r2SCAN predicts that Be4ZrTi (space group Immm) has a volume of 12.5 Å³ per atom.

MACE-MPA-0 (machine-learned potential) predicts that Ba1 O3 Zn2 (space group Immm) (remark: without LO-TO splitting) has a highest zone-center phonon frequency of 481 cm⁻¹.

r2SCAN gives K3 Nb1 Se1 Te3 (space group R3m) a static dielectric constant of 9.0.

BEEF-vdW gives Al1 Ba1 Hf1 Ir1 (space group F-43m) (remark: without LO-TO splitting) a highest zone-center phonon frequency of 231 cm⁻¹.

r2SCAN-L gives orthorhombic palladium monosilicide ((100)-plane biaxial strain: -1.2%) a volume of 14.8 Å³ per atom. Measurements on unstrained PdSi (Pnma) find a volume of 14.65 Å³/atom (diffraction).

PBEsol gives ScZr3C (space group Pm-3m) (on the lattice of ScZr3O) (remark: doubtful) a density of states within about 0.2 eV of the Fermi level of 0.930 states/eV per atom.

AM05 gives C2 Nb1 Zr1 (space group R-3m) a volume of 11.8 Å³ per atom.

PBEsol gives Cu1 Ir1 Ni1 (space group I4mm) (remark: without LO-TO splitting) a highest zone-center phonon frequency of 267 cm⁻¹.

PBEsol predicts that CsIF6 (space group R-3) (+2% biaxial strain in the (10-10) plane) has a lowest optical phonon at the zone centre (negative if imaginary) of 19.27 cm⁻¹, a mean electronic relative permittivity of 2.303 and a long-wavelength refractive index (mean over directions) of 1.518.

v2-sregTM predicts that C4 Si1 Ta1 Zr2 (space group P3m1) ((11-20)-plane biaxial strain: -1.5%) has a density of states within about 0.2 eV of the Fermi level of 0.398 states/eV per atom.

WC predicts that L12 CrNi3 (space group Pm-3m) (+1% uniaxial strain along [001]) has a density of states within about 0.2 eV of the Fermi level of 1.182 states/eV per atom, a mean Fermi velocity of 2.055 10⁵ m/s, a spin polarisation near the Fermi level of 77.09 % and a largest spin moment on one atom of 2.287 μB.

HSE06 predicts that Au5 Lu1 (space group F-43m) has a density of states within about 0.2 eV of the Fermi level of 0.514 states/eV per atom, a shear modulus (Hill average) of 15.49 GPa, a Young's modulus (Hill average) of 44.65 GPa, an elastic constant C11 of 142.3 GPa, an elastic constant C12 of 119.5 GPa and an elastic constant C44 of 19.06 GPa.

r2SCAN predicts that CaC2N2Se2 (space group C2/c) has a theoretical smallest direct gap of 3.428 eV.

r2SCAN predicts that Au1 Cu1 Sn1 (space group I4/mmm) (uniaxial strain ∥ [110]: +3%) has a volume of 18.3 Å³ per atom.

MACE-MPA-0 (machine-learned potential) gives Nb2WAu2 (space group I4/mmm) a lowest optical phonon at the zone centre (negative if imaginary) of 79.00 cm⁻¹.

r2SCAN gives YSc2In2N5 (space group Imm2) a lattice constant a of 3.292 Å, a lattice constant b of 4.673 Å, a lattice constant c of 16.31 Å, a density of 6.336 g/cm³ and a mean distance to the nearest neighbour of 2.279 Å.

rev-vdW-DF2 gives cadmium(II) oxide (space group P3221) (keeping the HgO lattice) a mean distance to the nearest neighbour of 2.317 Å and a mean distance from the Cd site to its 2 nearest neighbours of 2.317 Å.

HSE06 predicts that C3 Ge1 Si3 Sn5 (space group Cm) ((010)-plane biaxial strain: +1%) has a theoretical band gap of 0.00 eV.

HSE06 predicts that silver aluminium telluride (space group I-42d) (under 4 GPa pressure) has a volume of 28.6 Å³ per atom. When AgAlTe2 (I-42d) at ambient pressure is measured, the volume is 29.31 Å³/atom (diffraction).

optB88-vdW gives Sr2P2O7 (space group C2/m) a mean electron effective mass of 0.47 electron masses.

MS-PBEl predicts that Al1 As5 B2 Ga2 (space group Cm) has a formation energy of -0.15 eV per atom.

PBEsol predicts that Be4 In1 Ir1 (space group F-43m) has a theoretical band gap of 0.17 eV.

HSE06 gives O1 Se2 Sr3 (space group P-3m1) a theoretical band gap of 2.99 eV.

PBEsol+D3(BJ) gives Cd1 P1 Rb1 (space group P-6m2) a theoretical band gap of 0.31 eV.

PBEsol gives Cu3 Sb1 Se4 (space group P-43m) a density of states within about 0.2 eV of the Fermi level of 0.366 states/eV per atom.

PBEsol predicts that Cu1 Ir1 Ta1 (space group Cmcm) has a bulk modulus of 248 GPa.

MACE-MPA-0 (machine-learned potential) gives Co1 Cu1 P1 (space group F-43m) a lowest optical phonon at the zone centre (negative if imaginary) of 191.4 cm⁻¹.

PBEsol predicts that Fr2 Mg1 Te2 (space group Ibam) has a bulk modulus of 16 GPa.

r2SCAN+rVV10 gives Sn3Ge3Se2Te4 (space group Cm) a volume of 28.2 Å³ per atom.

r2SCAN predicts that ordered Hf0.5Zr0.5GeO4 (space group Cm) has a mean electron effective mass of 0.63 electron masses.

evGW0@PBEsol predicts that Cs1 Na1 O1 (space group P4/nmm) has a theoretical smallest direct gap of 2.936 eV.

r2SCAN predicts that hcp indium has a lattice constant a of 3.406 Å, a lattice constant c of 5.283 Å, a density of 7.185 g/cm³ and a mean distance to the nearest neighbour of 3.293 Å. Measurements on In (A6, I4/mmm) find a density of 7.31 g/cm³ (298 K).